Simulation summary

BEEF-vdW predicts that cotunnite-type calcium hydride [No. 62] has a calculated E_g of 3.37 eV.

GGA-PBEsol gives chrysoberyl (beryllium aluminate) (remark: of the electrons alone, at long wavelengths) a refractive index n of 1.79 and a double refraction of 0.00860. As measured, it has a refractive index of 1.74 (chrysoberyl, at 589 nm, birefringent) and a size of the birefringence of 0.009 (chrysoberyl, single crystal, approximate).

RPBE gives hcp cadmium a longitudinal velocity of sound of 2.35 km s⁻¹, a v_T of 1.06 km s⁻¹ and a θ_D of 121 K. In experiments on it, the longitudinal speed of sound is 2780 m/s (293 K), the transverse speed of sound is 1.5 km/s (polycrystal, 293 K) and the Debye temperature is 209 K (low-temperature value).

MS2 gives RbScSe₂O₆ [No. 186] a calculated E_g of 4.69 eV. Measurements on it find an optical gap of 4.9 eV (298 K, UV-vis diffuse reflectance).